Calculations on MnPdTe2 (P-3m1) with DFT (LDA) yield a total magnetic moment per atom of 0.84 Bohr magnetons per atom.
With rev-vdW-DF2, we obtain for a free-standing 2D crystal of CrAlO2Cl2 (Pmm2) (2 ML) a total magnetic moment per atom of 0.50 Bohr magnetons per atom.
Calculations on RhCo2 (P-3m1) with DFT (LDA) yield a total magnetic moment per atom of 1.26 Bohr magnetons per atom.
Calculations on the (001) surface of Mn2IrPt (C2/m) (4.3 Å film) with DFT-PBEsol (remark: not the ground state) yield a total magnetic moment per atom of 1.90 Bohr magnetons per atom.
With WC, we obtain for Ti3Co3Si2Ge (P-6) a total magnetic moment per atom of 0.02 Bohr magnetons per atom.
Calculations on the (110) surface of MnAu4 (I4/m) (9.1 Å film) with DFT-r2SCAN yield a total magnetic moment per atom of 0.90 Bohr magnetons per atom.
Calculations on the CoIr2(001) surface (C2/c) (8.6 Å thick) with DFT-PBEsol (remark: doubtful) yield a total magnetic moment per atom of 0.36 Bohr magnetons per atom.
Calculations on Mo2WFe3Ge2 (Pmm2) with rSCAN yield a total magnetic moment per atom of 0.93 Bohr magnetons per atom.
With DFT-PBEsol, we obtain for the Mn3Ge(111) surface (Pm-3m) (6.2 Å thick) (remark: doubtful) a total magnetic moment per atom of 1.25 Bohr magnetons per atom.
Calculations on the HfCoNiSi2(100) surface (I-4m2) (5.5 Å thick) with DFT-PBEsol yield a total magnetic moment per atom of 0.06 Bohr magnetons per atom.
Experimentally, MnAu2Al (Fm-3m) has a saturation moment per atom of 1.05 μB (L21, spontaneous magnetisation at 4.2 or 5 K). With PW91, we obtain for L21 MnAu2Al a total magnetic moment per atom of 0.99 Bohr magnetons per atom.
With DFT-r2SCAN, we obtain for the (100) surface of MnFe6 (C2/m) (4.4 Å film) a total magnetic moment per atom of 2.76 Bohr magnetons per atom.
With DFT-PBEsol, we obtain for a slab cut parallel to the (0001) plane of Ti3In (approximately 7 Å thick, with Ga on the outermost In sites) a total magnetic moment per atom of 0.52 Bohr magnetons per atom.
With DFT-PBEsol, we obtain for GdY2N3 (P-3m1) a total magnetic moment per atom of 1.17 Bohr magnetons per atom.
Calculations on MnFe2Ni3 (P2/m) with DFT (LDA) yield a total magnetic moment per atom of 1.58 Bohr magnetons per atom.
With DFT-HSE06, we obtain for hexagonal Gd2O3 (P-3m1) a total magnetic moment per atom of 2.80 Bohr magnetons per atom.
When GeCrTe3 (R-3) is measured, the net moment is 0.6 μB/atom (roughly, at 2 K, by SQUID magnetometry, on a single crystal). With DFT (LDA), we obtain for GeCrTe3 (R-3) a total magnetic moment per atom of 0.60 Bohr magnetons per atom.
With DFT-PBEsol, we obtain for Cr2Ti2HfZrN6 (C2) a total magnetic moment per atom of 0.36 Bohr magnetons per atom.
With HSEsol, we obtain for TiFeI6 (R3) (remark: doubtful) a total magnetic moment per atom of 0.50 Bohr magnetons per atom.
Calculations on the Pd2Ni3(100) surface (C2/m) (11.2 Å thick) with DFT (LDA) yield a total magnetic moment per atom of 0.54 Bohr magnetons per atom.
With DFT-PBE, we obtain for L12 Fe3Ni a total magnetic moment per atom of 1.78 Bohr magnetons per atom.
Calculations on the (010) surface of Li2CrO3 (Cc) (12.7 Å film) with DFT-PBE yield a total magnetic moment per atom of 0.33 Bohr magnetons per atom.
Calculations on the CsCl-type FeCo(110) surface (5.9 Å thick) with DFT-PBEsol yield a total magnetic moment per atom of 2.21 Bohr magnetons per atom.
Calculations on the Ca2Ti2MnO8(110) surface (C2/m) (15.6 Å thick) with B3LYP yield a total magnetic moment per atom of 0.23 Bohr magnetons per atom.